Within MS2, delta-Pd2Al3 in P-3m1 is found to have a ρ of 6.16 g cm⁻³ and a density of states at the Fermi energy of 0.23 per eV per atom. Experiment gives Pd2Al3 (P-3m1) a density of 6.132 g/cm³ (X-ray).
A (10-10) slab of hexagonal Mg3ZrS4 in P63/mmc was studied in r2SCAN, where its WF equals 3.7 eV.
Within r2SCAN+rVV10, the (20-23) surface of YPdSb in P63mc is found to have a γ_surf of 1.4 J/m^2.
TiMoGa6 in Cmcm was studied in r2SCAN, where its volume equals 15 Å³ per atom.
Within r2SCAN, a (121) slab of orthorhombic LaAl4 in Imma is found to have a ΔE_ads of undissociated N2 at the r²SCAN level of -0.90 eV.
A (11-1) slab of monoclinic KNH2 in P21/m was studied in r2SCAN, where its γ_surf equals 0.1 J/m^2.
The point defect Va_Pd^0 in hexagonal BaPdPt2 in P63/mmc (Pd-rich chemical potentials) was studied in r2SCAN, where its formation energy E_f equals 0.2 eV.
The (001) surface of Na2TiGeO5 in P4/nmm was studied in r2SCAN, where its ionization energy equals 3.5 eV.
tetragonal Y2Ag2In in P4/mbm was studied in r2SCAN, where its net magnetization equals 0.0 μ_B/atom.
K3NiS2 in R-3c was studied in r2SCANh, where its calculated band gap E_g equals 2.4 eV.
hexagonal SrBe3O4 in P-62c was studied in HSE06, where its calculated band gap E_g equals 5.7 eV.
zinc-blende CdSe in F-43m was studied in DD-RSH-CAM with spin-orbit coupling, where its calculated E_g^dir − E_g (DD-RSH-CAM) equals 0.00 eV.
Cs6Ag3Ta2SbTe12 in Cc was studied in HSE06, where its calculated band gap E_g equals 2.0 eV.
Within r2SCAN, trigonal Ca5Ta4O15 in P-3m1 is found to have a net magnetization of 0.0 μ_B/atom.
Within r2SCAN, tetragonal Tl2Mg4Cd2Te7 in I-4m2 is found to have a ρ of 5.23 g cm⁻³ and a cohesive energy per atom of 2.70 eV per atom.
A (0001) slab of rhombohedral Ti3Ag2N2 in R-3m was studied in r2SCAN, where its γ_surf equals 1.0 J/m^2.
Within r2SCAN, orthorhombic TiIr2 in Cmcm is found to have a volume of 15 Å³ per atom.
Cu7O8 in C2/m was studied in r2SCAN+U+rVV10, where its ρ equals 6.02 g cm⁻³, its energy above the convex hull of competing phases equals 71 meV/atom and its density of states at the Fermi energy equals 0.13 per eV per atom.
NaCl-type BaS (start: r²SCAN) was studied in GW (G₀W₀@r2SCAN), where its calculated band gap E_g equals 3.9 eV. Experiment gives BaS (Fm-3m) a band gap of 3.8 eV (rock salt).
Within r2SCAN+U, β-BiFeO3 in Pnma is found to have a net magnetization of 0.0 μ_B/atom. In experiments on BiFeO3 (perovskite), the saturation moment per atom is 0.01 μB (in a saturating field, 5 K, weak ferromagnetism of canted antiferromagnet, epitaxial film, SQUID magnetometry).
orthorhombic Y2AcS4 in Cmcm was studied in r2SCAN, where its ρ equals 5.10 g cm⁻³, its energy above the convex hull of competing phases equals 2 meV/atom, its cohesive energy per atom equals 5.80 eV per atom and its density of states at the Fermi energy equals 0.26 per eV per atom.
tetragonal Bi2ThO4Te in P4/mmm was studied in HSE06, where its calculated minimum vertical gap between the valence and conduction bands equals 1.31 eV, its calculated band gap with SOC equals 0.00 eV and its ρ equals 9.68 g cm⁻³.
Within r2SCAN+U, monoclinic Sr2Ti6O13 in C2/m is found to have a maximum magnetic moment on an individual atom of 0.47 μ_B, a saturation magnetic polarisation J_s of 0.00 T and a min(E_non-FM) − E_FM of -59 meV per magnetic atom.
monoclinic SnGeI4 in P2/m was studied in r2SCAN, where its ρ equals 4.78 g cm⁻³, its energy above the convex hull of competing phases equals 7 meV/atom and its cohesive energy per atom equals 2.44 eV per atom.
Within r2SCAN, rhombohedral BiMgTe in R-3m is found to have a rigidity modulus of 9 GPa and an E of 23 GPa.
tetragonal ScHf4C4N in I4/mmm was studied in r2SCAN, where its net magnetization equals 0.0 μ_B/atom.
Within r2SCAN+U+rVV10, a (111) slab of cubic Cu2O in Pn-3m is found to have an ionization energy of 5.6 eV. When it is measured, the ionisation energy is 5.54 eV (cuprite, simple cubic, (111) face, 300 K, photoemission with 6 eV laser light).
Within r2SCAN+rVV10, a (110) slab of tetragonal RbAlTe2 in I-42d is found to have an ionization energy of 5.2 eV.
Within r2SCAN, Co3PtO in R-3m is found to have a maximum magnetic moment on an individual atom of 2.00 μ_B, a saturation magnetic polarisation J_s of 0.00 T, an unsigned degree of spin polarisation at E_F of 0.00 % and a min(E_non-FM) − E_FM of -12 meV per magnetic atom.
The point defect Pb_Bi in orthorhombic Bi3Sb2Br15 in Cmc21 was studied in the study of a defect (r2SCAN+rVV10, against HSE06's band edges, with one trapped carrier's self-interaction removed), where its defect formation energy at mid-gap under the most favorable growth conditions equals 0.41 eV.
cubic KAg3Ge4Si3S12 in P-43n was studied in HSE06, where its calculated band gap E_g equals 3.3 eV.
Within r2SCAN, a (11-22) slab of hexagonal ZrGa2 in P63/mmc is found to have a γ_surf of 1.4 J/m^2.